CuWO$_{3}$ (Pm-3m), constrained to the LiWO$_{3}$ lattice by GGA-PBE → theoretical band gap E$_{g}$ 0.00 eV
rocksalt LaP (Fm-3m), biaxially strained by +2.4% in the (001) plane, cell otherwise fixed by GGA-PBE → strain energy 17.43 meV atom⁻¹, mean biaxial stress (tension positive) 3.929 GPa
Mn$_{2}$SiTeO$_{7}$ (Cm), (001) plane strained biaxially by -2.4% by GGA-PBEsol → unit-cell edge length a 6.168 Å, lattice parameter b 7.946 Å, c-axis length 5.139 Å, calculated density 4.992 g cm⁻³, mean distance to the closest neighbouring atom 1.805 Å, shortest Si nearest-neighbour distance 1.688 Å
Sn2GeSi (Pmm2), -2.25% uniaxial strain along [100], other dimensions held by GGA-PBEsol → theoretical band gap E$_{g}$ 0.00 eV
GeSc$_{2}$Te$_{4}$, freestanding sheet by GGA-PBE → electron work function 4.87 eV
Cu$_{3}$TaSe$_{4}$ (P-43m), constrained to the Cu$_{3}$TaS$_{4}$ lattice by HSE → theoretical minimum direct band gap 2.656 eV
MgLi$_{2}$ (Fd-3m), (001) plane strained biaxially by +1% by MEAM (force field) → min. optical phonon freq. at Γ (imag. as negative) -32.27 cm^-1
W2ZnAl (P4/mmm) by SevenNet-l3i5 (machine-learned potential) → min. optical phonon freq. at Γ (imag. as negative) 80.82 cm^-1
α-quartz SiO$_{2}$ (P3$_{2}$21) by LDA (remark: doubtful: it includes the strain energy of another functional's geometry) → formation energy from the elements -3.09 eV/atom; vs lab value: formation enthalpy = -910.94 kJ/mol (alpha quartz)
IrFeCTe (Pmn2$_{1}$) by GGA-PBEsol → V/N 14.7 Å³/atom
SiS2-type BeBr$_{2}$, +3% strain along the [001] axis, no transverse cell relaxation by PBE+D3(BJ) → theoretical band gap E$_{g}$ 5.24 eV
WC-type MoP by PBE+D2 → theoretical band gap E$_{g}$ 0.00 eV; vs lab value: band gap = 0 eV (a metal, no gap)
VAsCl (Amm2), -2.4% strain applied along the [001] axis by LDA → theoretical band gap E$_{g}$ 0.00 eV
Sn$_{5}$Ge$_{7}$ (P3), sheared by +1.2% between the [0001] and [11-20] axes by GFN1-xTB (tight binding) → strain energy 0.259 meV atom⁻¹, shear stress τ 0.249 GPa
Ge3Si7 (Cm) by Tersoff (force field) → Debye characteristic temperature from elastic data 487.0 K
Cd4Hg2SSe5 (P3m1), -0.8% biaxial strain in the (11-20) plane by Stillinger-Weber (force field) → V/N 27.1 Å³/atom
FePtPdNi (Pmmm), (001) plane strained biaxially by -1.2% by GGA-PBE → N(E) within ~0.2 eV of E$_{F}$ 0.857 states/eV per atom, mean magnitude of the group velocity on the Fermi surface 3.002 10⁵ m/s, spin polarization near the Fermi level -59.80 %, maximum atom-resolved spin moment 3.168 μ_B, strain energy 3.481 meV atom⁻¹, mean biaxial stress (tension positive) -3.295 GPa
AuCo$_{2}$AlO$_{4}$ (C2/m) by MACE-MPA-0 (machine-learned potential) (remark: doubtful: it relaxed to a cell whose proportions differ from the given one's by over 8%) → V/N 12.0 Å³/atom
Sr$_{4}$Ga$_{2}$PN (Amm2) by r²SCAN → formation energy from the elements -0.59 eV/atom
Ba$_{2}$CaTi$_{3}$O$_{9}$ (Cmmm), sheared by +3.6% between the [001] and [100] axes by r²SCAN → theoretical band gap E$_{g}$ 2.12 eV
CaBe2Ge2-type ThNi$_{2}$P$_{2}$, (100) plane strained biaxially by +2.25% by r2SCAN+rVV10 → N(E) within ~0.2 eV of E$_{F}$ 0.415 states/eV per atom
ordered NaMg$_{0.5}$Cd$_{0.5}$ (P6$_{3}$/mmc) by MACE-MPA-0 (machine-learned potential) → elastic constant C$_{44}$ 9.69 GPa
CrGeTe3, sheet by GGA-PBE → E$_{vac}$ − E$_{CBM}$ 4.59 eV
LiBSe2 (Cm), at 20 GPa by AM05 → V/N 13.7 Å³/atom